DFT results

Crystal  Space group  System  Theory  Remark  Result  experiment
monoclinic K₂Sb₄S₇  #15  -  r²SCAN  -  calculated bandgap energy 1.76 eV  -
GeBiSbTe₄  -  2D sheet, -2% uniaxial strain in its plane, at right angles to a shortest lattice vector  LDA  doubtful  IP 5.44 eV  -
wurtzite InAs  -  -  PBE  -  cell volume per atom 29.4 Å³/atom  InAs (F-43m): volume 27.79 Å³/atom (diffraction)
HfTi3N4  C2/m  -1% biaxial strain in the (100) plane  r²SCAN  -  electronic density of states near the Fermi level (within about 0.2 eV) 0.399 states/eV per atom; strain energy Es 3.599 meV per atom; average in-plane stress (σxx + σyy)/2 (tensile > 0) -5.546 GPa  -
NaS2  I-42d  -  PET-OMAD-S (machine-learned potential)  doubtful: it includes the strain energy of another functional's geometry  formation enthalpy -0.61 eV atom⁻¹  formation enthalpy -49.2 kcal/mol (298 K)
hexagonal WMoSe₄  #187  -1.5% uniaxial strain along [0001]  GFN1-xTB (tight binding)  -  cell volume per atom 19.1 Å³/atom  -
alpha-Zn3P2  P42/nmc  -2% uniaxial strain along [110]  PBE  -  cell volume per atom 18.7 Å³/atom  unstrained Zn3P2 (P42/nmc): volume 18.59 Å³/atom (diffraction)
Gd3Al2P4  C2/c  -  PBE+U  -  formation enthalpy -0.96 eV atom⁻¹  -
Sr3Al3Si2TaO14  P321  -  PBE  doubtful: it includes the strain energy of another functional's geometry  formation enthalpy -3.13 eV atom⁻¹  -
tetragonal Cr₂Tl  #139  +1.5% uniaxial strain along [001]  PBEsol  -  electronic density of states near the Fermi level (within about 0.2 eV) 0.933 states/eV per atom; mean Fermi speed 2.964 10⁵ m/s; strain energy Es 0.581 meV per atom; σ_uniaxial (tensile > 0) 0.977 GPa  -
SnZrS₂Te₂  -  2D sheet, -0.75% biaxial strain in its plane  WC  doubtful  vacuum work function 4.93 eV  -
orthorhombic CdBeZn₂Se₂Te₂  #35  -  PBE  -  formation enthalpy -0.51 eV atom⁻¹  -